Crystal & Symmetry & Case & Functional & Calculated smallest direct gap [eV] & lab value \\
\hline
tetragonal perovskite PTO & - & - & HSE06 & 3.936 & - \\
HfO₈Sn₃ & Pmmm, orthorhombic & - & HSE06 & 2.443 & - \\
hafnium orthosilicate & P4̄m2, tetragonal & P = 20 GPa & GW (G0W0 from PBE) & 4.012 & - \\
SnSi3C4 & P-43m & -1.6% uniaxial strain along [111] & HSE06@PBE & 2.465 & - \\
barium yttrium tantalate & P4/mmm, tetragonal & - & LDA & 2.422 & Ba2YTaO6 (Fm-3m): band gap 4.6 eV (powder, diffuse reflectance) \\
wurtzite magnesium telluride & P6₃mc, hexagonal & biaxial ε∥ = -1.5%, (0001) plane & GW (G0W0 from PBE) & 3.717 & unstrained MgTe (β, wurtzite, P63mc): band gap 3.49 eV (direct) \\
GeO₆Zr₂ & C222, orthorhombic & - & GGA-PBE & 4.612 & - \\
N₈Si₃Zr₃ & R3̄m, rhombohedral & lattice fixed to that of Ge₃Si₃N₈ & GGA-PBE & 1.183 & - \\
GaAl2As3 & P3m1 & +0.8% uniaxial strain along [1-100] & HSE06@PBE & 1.826 & - \\
C₂Cs₂Pd & P3̄m1, trigonal & P = 0.5 GPa & mBJ & 2.058 & - \\
AsSSe₂Tl₃ & Cm, monoclinic & uniaxial strain ∥ [001]: +1.6% & PBE0@PBE & 2.207 & - \\
lead metastannate & P4mm, tetragonal & - & HSE06 & 3.203 & PbSnO3 (Fd-3m): band gap 2.8 eV (powder, UV-vis diffuse reflectance) \\
Cd₂SSe & P4̄m2, tetragonal & biaxial ε∥ = +3%, (001) plane & HSE06@PBE & 1.506 & - \\
sodium thioantimonate & I4̄3m, cubic & - & HSE06 & 3.132 & - \\
vanadium(V) oxide & - & 2D sheet, uniaxial strain of +1.5% parallel to the shortest primitive vector & HSE06 & 3.956 & - \\
Li3Bi & Fm-3m & at 2 GPa & GGA-PBEsol & 1.426 & - \\
boron nitride & P6̄m2, hexagonal & biaxial ε∥ = +2%, (0001) plane & GGA-PBE & 4.253 & BN (hexagonal (layered), P63/mmc): smallest direct gap 6.42 eV (film, 300 K, photocurrent excitation spectroscopy) \\
CdSe₂Zn & P3m1, trigonal & - & HSEsol & 1.655 & CdSe2Zn (alloy, F-43m): band gap 2.1 eV (experimental value quoted from Adachi's 2009 compilation) \\
F₆InLiTl₂ & Fm3̄m, cubic & uniaxial strain ∥ [001]: +1% & PBE0@PBE & 6.004 & - \\
TiSi3O8 & Cmmm & on the lattice of GeSi3O8 & GGA-PBEsol & 1.755 & - \\
Cd₂S₃SeZn₂ & P3m1, trigonal & biaxial ε∥ = +1%, (0001) plane & B3LYP & 2.196 & - \\
HfO₉Sn₂Sr₃ & P4/mmm, tetragonal & lattice fixed to that of Sr₃HfTi₂O₉ & mBJ & 5.031 & - \\
indium monosulfide & - & 2D sheet, in-plane uniaxial ε = +1.5%, ⊥ shortest lattice translation & HSE06@PBE & 2.796 & - \\
AgH₈Li₂N₄Na & C2, monoclinic & uniaxial strain ∥ [001]: +1.2% & HSE06@PBE & 4.112 & - \\
C & Fd-3m & -0.5% biaxial strain in the (111) plane & GW (G0W0 from PBE) & 7.348 & unstrained C (diamond, Fd-3m): smallest direct gap 7.02 eV (single crystal, 295 K, reflectance) \\
arsenic(III) sulfide & - & 2D sheet, uniaxially strained in-plane by +2%, normal to a shortest lattice vector, remaining dimensions unchanged & PBE+D3(BJ) & 2.235 & - \\
BaCaO₆Ti₂ & I4̄2m, tetragonal & lattice fixed to that of SrCaTi₂O₆ & GGA-PBE & 2.164 & - \\
Al₂BaHfO₆ & P4/mmm, tetragonal & - & HSE06@PBE & 4.326 & - \\
GeO₈Zr₃ & Pmm2, orthorhombic & lattice fixed to that of HfZr₃O₈ & GGA-PBEsol & 1.796 & - \\
AgBiPCl & Pmn21 & +0.75% uniaxial strain along [100] & PBE0 & 1.589 & - \\
HZO & P2₁, monoclinic & biaxial ε∥ = +1.2%, (010) plane & optB88-vdW & 3.756 & - \\
cesium silver antimony chloride double perovskite & Fm3̄m, cubic & - & GGA-PBE & 2.342 & - \\